- Tl2SeCl4Br2 (I4/mmm, #139), biaxially strained by +3% in the (001) plane: PBEsol calculated band-gap energy 1.88 eV
- Ti3Mn2Pd (P4/mmm), on the lattice of Hf3Mn2Pd: AM05 calculated band-gap energy 0.00 eV
- TiTa2VC4 (R3m, #160): PET-OMAD-S (machine-learned potential) heat of formation -0.72 eV atom⁻¹
- Co3CuNi4 (Cm, #8), biaxially strained by -3% in the (001) plane: r2SCAN volume 10.3 A^3/atom
- CaGaAsO (P63mc, #186): HISS CBM effective mass 0.27 m₀
- CuMoO4 (P4/nbm): PBEsol heat of formation -1.34 eV atom⁻¹; vs expt.: CuMoO4 (P-1): formation enthalpy -225 kcal/mol, or -1.63 eV/atom (298 K)
- PtCu3Al (Imm2, #44): SevenNet-l3i5 (machine-learned potential) heat of formation -0.36 eV atom⁻¹
- BaHfAs2O8 (P-3m1, #164): r2SCAN volume 16.2 A^3/atom
- FeIrPt6 (I4/mmm, #139), biaxially strained by +2% in the (001) plane: rMS-RPBEl calculated band-gap energy 0.00 eV
- Fe3Ni7 (C2/m, #12), biaxially strained by +1.5% in the (001) plane: PBEsol magnetic moment 1.26 μB/atom; vs expt.: unstrained Fe0.3Ni0.7 (alloy, Fm-3m): saturation moment per atom 1.26 μB (magnetisation)
- In4AlAsSb4 (R3m, #160), biaxially strained by -1.5% in the (0001) plane: r2SCAN calculated band-gap energy 0.00 eV
- Ti3Co4Al (P4/mmm, #123): r2SCAN a-axis lattice constant 4.176 Å, cell length c 5.897 Å, D_calc 6.563 g/cm³, average nearest-neighbor distance 2.551 Å
- Cs4Sn2Cl4IBr3 (Amm2, #38): r2SCAN heat of formation -1.71 eV atom⁻¹
- Ti3V2N4 (C2/m, #12), 16 GPa: r2SCAN density of states N(E) averaged over approximately E_F ± 0.2 eV 0.247 states/eV per atom
- FeCoMn (Pnma, #62): optB86b-vdW density of states N(E) averaged over approximately E_F ± 0.4 eV 1.264 states/eV per atom
- GeBi4STe6 (P-3m1): rev-vdW-DF2 heat of formation -0.25 eV atom⁻¹